Simulation summary

* La2MnO6 (C2/c): HSE06 theoretical smallest direct band-gap energy E_g,dir 1.88 eV
* Ni3V(PO4)4 (Pm): HSE06 theoretical smallest direct band-gap energy E_g,dir 0.30 eV
* Ag₂SO₃ (P2₁/c): GW (G₀W₀@r2SCAN) theoretical smallest direct band-gap energy E_g,dir 3.91 eV, quasiparticle renormalization factor Z at the VBM 0.77, Z_CBM 0.80, theoretical band gap including spin-orbit coupling 3.86 eV, theoretical spin-orbit-corrected direct band-gap energy 3.90 eV; vs expt.: optical gap 3.31 eV (powder, UV-vis diffuse reflectance)
* CuReF₆ (copper rhenium fluoride) (Cc): HSE06 theoretical smallest direct band-gap energy E_g,dir 2.19 eV
* O₂RuF₅ (Immm): HSE06 theoretical smallest direct band-gap energy E_g,dir 0.08 eV
* TlLaCdBr₆ (thallium lanthanum cadmium bromide) (P-31c): r2SCAN+rVV10 theoretical smallest direct band-gap energy E_g,dir 3.25 eV, theoretical band gap including spin-orbit coupling 3.20 eV
* TlUGeO5 (C2/c): HSE06 theoretical smallest direct band-gap energy E_g,dir 3.52 eV
* CoZnCa₄Si₄O₁₄ (P-4): HSE06 theoretical smallest direct band-gap energy E_g,dir 4.54 eV
* Ba5(BO3)3F (Pnma): HSE06 theoretical smallest direct band-gap energy E_g,dir 5.68 eV, theoretical band gap including spin-orbit coupling 5.68 eV; vs expt.: optical gap 5.42 eV (orthorhombic, Sr5(BO3)3F type, single crystal, 80 K, optical absorption), optical gap 5.3 eV (orthorhombic, Sr5(BO3)3F type, single crystal, 300 K, optical absorption)
* MgSrBaSbAs (Cmc2₁): HSE06 theoretical smallest direct band-gap energy E_g,dir 1.90 eV, theoretical band gap including spin-orbit coupling 1.48 eV, theoretical spin-orbit-corrected direct band-gap energy 1.76 eV
* EuY₂Te₄ (europium yttrium telluride) (P2/m): HSE06 theoretical smallest direct band-gap energy E_g,dir 0.83 eV
* Tl₃CeAc₂Se₆ (thallium cerium actinium selenide) (C2/m): HSE06 theoretical smallest direct band-gap energy E_g,dir 2.48 eV
* Cs3VO3S (P21/m): HSE06 theoretical smallest direct band-gap energy E_g,dir 4.35 eV, theoretical band gap including spin-orbit coupling 4.33 eV
* Cr₃AlCa₆Si₆O₂₄ (C2/c): HSE06 theoretical smallest direct band-gap energy E_g,dir 5.35 eV
* CaSr₂TeO₆ (R-3): r2SCAN theoretical smallest direct band-gap energy E_g,dir 4.53 eV, theoretical band gap including spin-orbit coupling 4.34 eV; vs expt.: CaSr2TeO6 (monoclinic double perovskite, P21/c): band gap 3.75 eV (ceramic, UV-vis diffuse reflectance)
* K₅InO₄ (potassium indium oxide) (Pmmn): r2SCAN theoretical smallest direct band-gap energy E_g,dir 2.35 eV
* Ca₂Ag₂F₇ (calcium silver fluoride) (C2/m): HSE06 theoretical smallest direct band-gap energy E_g,dir 1.44 eV
* PaLi₂SbO₆ (R-3): HSE06 theoretical smallest direct band-gap energy E_g,dir 5.04 eV, theoretical band gap including spin-orbit coupling 4.77 eV, theoretical spin-orbit-corrected direct band-gap energy 4.91 eV
* PdCs₂I₂Br₄ (I4/mmm): HSE06 theoretical smallest direct band-gap energy E_g,dir 1.44 eV, theoretical band gap including spin-orbit coupling 0.99 eV, theoretical spin-orbit-corrected direct band-gap energy 1.36 eV
* C₂₀H₂₄Cd₂Cl₄N₂O₄ (P-1): HSE06 theoretical smallest direct band-gap energy E_g,dir 2.92 eV, theoretical band gap including spin-orbit coupling 2.89 eV
* K3Cr4O12(PO4) (Cc): HSE06 theoretical smallest direct band-gap energy E_g,dir 4.38 eV, theoretical band gap including spin-orbit coupling 4.37 eV
* C₈H₁₀BaN₄O₈ (P-1): HSE06 theoretical smallest direct band-gap energy E_g,dir 4.79 eV, theoretical band gap including spin-orbit coupling 4.77 eV
* RaFe₂P₂O₈ (P-1): r2SCAN+U theoretical smallest direct band-gap energy E_g,dir 2.72 eV, theoretical band gap including spin-orbit coupling 2.71 eV
* K3PbS3 (C2/m): r2SCAN+rVV10 theoretical smallest direct band-gap energy E_g,dir 1.36 eV, theoretical band gap including spin-orbit coupling 1.34 eV